DFT results

Mn3Ni3AsP2 (space group P-6); DFT (PBEsol) (remark: not the ground state; doubtful: it includes the strain energy of another functional's geometry); heat of formation: -0.5 eV/atom
rock-salt InN (space group Fm-3m); r2SCAN meta-GGA; heat of formation: 0.1 eV/atom [experimental value: InN (P63mc): formation enthalpy = -17 kJ/mol (298 K, Barin thermochemical tables)]
TaPbS2 (space group P63/mmc); r2SCAN meta-GGA; heat of formation: -1.0 eV/atom
Hf5Nb3C8 (space group P4mm); SevenNet-l3i5 (machine-learned potential); heat of formation: -0.8 eV/atom